Calculated properties

## delafossite CuGaO2 [R-3m]
DD-RSH-CAM results
theoretical widest gap near the Fermi level: 3.074 eV
theoretical gap between filled and empty levels: 3.074 eV
lab value: band gap = 2.55 eV (powder, optical absorption)

## tetragonal PH₄I [P4/nmm], Mo-for-P substitution, 1/8 substitution
DSH results
theoretical widest gap near the Fermi level: 3.913 eV
theoretical gap between filled and empty levels: 3.913 eV
net spin moment of the cell: 1 μB
largest spin moment on one atom: 1.103 μB